{"formula": "NaCl-type yttrium antimonide", "xc": "AM05", "Poisson's ratio ν_H in the Hill approximation": 0.260, "isotropic aggregate V_P [km s⁻¹]": 4.421, "transverse acoustic velocity v_T in polycrystalline form [km s⁻¹]": 2.519, "θ_D^el [K]": 272.3}
{"formula": "CdSnS2", "sg": "R3m", "case": "-1.5% uniaxial strain along [1-100]", "xc": "LDA", "remark": "doubtful: the gap is so narrow that the bands may be inverted", "harmonic average of the effective mass of holes over crystal directions [m_e]": 0.210}
{"formula": "gallium antimonide", "xc": "B3LYP", "calculated band gap [eV]": 0.89, "observed": "band gap 0.72 eV (sphalerite, at Γ)"}
{"formula": "orthorhombic CdCuH2F2", "sg": "Cmmm, no. 65", "xc": "rev-vdW-DF2", "formation energy from the elements [eV per atom]": -0.76}
{"formula": "rhombohedral Li2NiMn3O8", "sg": "R-3m, no. 166", "case": "+0.5% biaxial strain in the (0001) plane", "xc": "GGA-PBE", "remark": "not the ground state", "relative change in the (0001) interplanar spacing [%]": -0.347}
{"formula": "trigonal In2AlP2As", "sg": "P3m1, no. 156", "xc": "SevenNet-0 (machine-learned potential)", "remark": "without LO-TO splitting", "highest phonon wavenumber at q = 0 (without LO–TO splitting) [cm⁻¹]": 392}
{"formula": "hexagonal ZrSeTe", "sg": "P-6m2, no. 187", "case": "on the lattice of WSeTe", "xc": "LDA", "electronic DOS in a window of about ±0.2 eV centered on the Fermi energy [states/eV per atom]": 0.782}
{"formula": "delta-niobium nitride", "xc": "PBEsol+SOC", "remark": "doubtful", "electronic DOS in a window of about ±0.2 eV centered on the Fermi energy [states/eV per atom]": 0.434}
{"formula": "orthorhombic Nb3WO8", "sg": "Cmmm, no. 65", "xc": "LDA", "remark": "doubtful: it includes the strain energy of another functional's geometry", "formation energy from the elements [eV per atom]": -2.67}
{"formula": "GeSi3", "sg": "P3m1", "case": "+3% biaxial strain in the (0001) plane", "xc": "HSE06@PBE", "calculated band gap [eV]": 0.64}
{"formula": "A15 niobium-germanium", "case": "+2% biaxial strain in the (110) plane", "xc": "RPBE", "calculated band gap [eV]": 0.00, "observed": "unstrained Nb3Ge (Pm-3n): band gap 0 eV (a metal, no gap)"}
{"formula": "monoclinic ordered W0.75Mo0.25O3", "sg": "Cm, no. 8", "case": "at 10 GPa", "xc": "GGA-PBEsol", "V/N [A^3/atom]": 13.3}
{"formula": "Hg4GaVO8", "sg": "F222", "case": "+1.8% shear strain between [001] and [010]", "xc": "PET-OMAD-S+D3(BJ) (machine-learned potential)", "strain-induced change in total energy [meV atom⁻¹]": 0.061, "stress in shear [GPa]": 0.081}
{"formula": "tetragonal SrPbHf2O6", "sg": "P4/mmm, no. 123", "xc": "optB88-vdW", "calculated band gap [eV]": 3.12}
{"formula": "monoclinic Ga2B3N3As2", "sg": "Cm, no. 8", "xc": "PET-MAD-S 1.6 (machine-learned potential)", "remark": "without LO-TO splitting", "highest phonon wavenumber at q = 0 (without LO–TO splitting) [cm⁻¹]": 1005}
{"formula": "monoclinic ordered GaP0.5As0.5", "sg": "Cm, no. 8", "case": "+1.5% uniaxial strain along [100]", "xc": "CHGNet 0.3.0+D3(BJ) (machine-learned potential)", "V/N [A^3/atom]": 21.3}
{"formula": "CaCu5-type lanthanum pentanickel", "xc": "GGA-PBEsol", "calculated density [g/cm^3]": 8.751, "average distance from each atom to its closest neighbor [Å]": 2.490, "lattice constant a [Å]": 4.914, "c-axis lattice parameter [Å]": 3.923, "average distance from the La site to its 18 nearest neighbors [Å]": 3.042, "observed": "density 8.3 g/cm³ (CaCu5 type, X-ray density from lattice constants), a = 5.017, c = 3.986 Å (polycrystal)"}
{"formula": "C14 TiZn2", "sg": "P6_3/mmc, no. 194", "xc": "GGA-PBEsol", "V/N [A^3/atom]": 14.4, "observed": "volume 15.19 Å³/atom (diffraction)"}
{"formula": "GaAl5P3As3", "sg": "P3m1", "case": "+2% biaxial strain in the (0001) plane, other dimensions held", "xc": "LDA", "harmonic average of the effective mass of holes over crystal directions [m_e]": 0.261, "strain-induced change in total energy [meV atom⁻¹]": 10.17, "average in-plane stress (σ_xx + σ_yy)/2 (tensile > 0) [GPa]": 3.699}
{"formula": "2H-YCuO2", "case": "at 9 GPa", "xc": "LDA", "remark": "doubtful", "harmonic average of the effective mass of holes over crystal directions [m_e]": 1.696}
{"formula": "Cd3Pb5O8", "sg": "Imm2", "xc": "GGA-PBEsol", "lattice constant a [Å]": 5.837, "cell parameter along the b axis [Å]": 5.886, "c-axis lattice parameter [Å]": 17.95, "calculated density [g/cm^3]": 8.086, "average distance from each atom to its closest neighbor [Å]": 2.248}
{"formula": "trigonal Sb3B5N8", "sg": "P3m1, no. 156", "xc": "PBE+D3(BJ)", "V/N [A^3/atom]": 11.6}
{"formula": "orthorhombic GaAlNSb", "sg": "Pmm2, no. 25", "xc": "GGA-PBEsol", "V/N [A^3/atom]": 18.3}
{"formula": "trigonal GaTaCSi", "sg": "P3m1, no. 156", "case": "at 1.5 GPa", "xc": "GGA-PBEsol", "electronic DOS in a window of about ±0.2 eV centered on the Fermi energy [states/eV per atom]": 0.416}
{"formula": "monoclinic Zr5SnN6", "sg": "C2/m, no. 12", "xc": "GGA-PBEsol", "calculated density [g/cm^3]": 7.437, "average distance from each atom to its closest neighbor [Å]": 2.292, "lattice constant a [Å]": 5.636, "cell parameter along the b axis [Å]": 9.759, "c-axis lattice parameter [Å]": 5.669, "cell angle beta (conventional cell) [°]": 109.3}
{"formula": "monoclinic GeSiN2O", "sg": "Cm, no. 8", "xc": "HSE06", "calculated band gap [eV]": 5.17}
{"formula": "tetragonal ordered MgZr0.5Ti0.5O3", "sg": "I4/m, no. 87", "xc": "GGA-PBEsol", "formation energy from the elements [eV per atom]": -2.81}
{"formula": "IrMn", "sg": "P4/mmm", "case": "-1.5% uniaxial strain along [110]", "xc": "LDA", "remark": "doubtful", "maximum local spin moment [μ_B]": 0.721}
{"formula": "cubic Pd2AgLi", "sg": "Fm-3m, no. 225", "xc": "GGA-PBEsol", "lowest zone-centre optic mode frequency (negative when imaginary) [cm⁻¹]": 128.3}
{"formula": "monoclinic ordered Zr0.5Ti0.5O2", "sg": "P2_1/m, no. 11", "case": "-0.75% biaxial strain in the (100) plane", "xc": "SevenNet-l3i5 (machine-learned potential)", "strain-induced change in total energy [meV atom⁻¹]": 1.141, "average in-plane stress (σ_xx + σ_yy)/2 (tensile > 0) [GPa]": -2.171}
{"formula": "Sr2ScAsO6", "sg": "P4/mmm", "xc": "PET-OMAD-S (machine-learned potential)", "lowest zone-centre optic mode frequency (negative when imaginary) [cm⁻¹]": -212.8}
{"formula": "monoclinic Pb3ZrTi2O9", "sg": "Pm, no. 6", "xc": "PBE+U", "electron effective mass [m_e]": 0.35}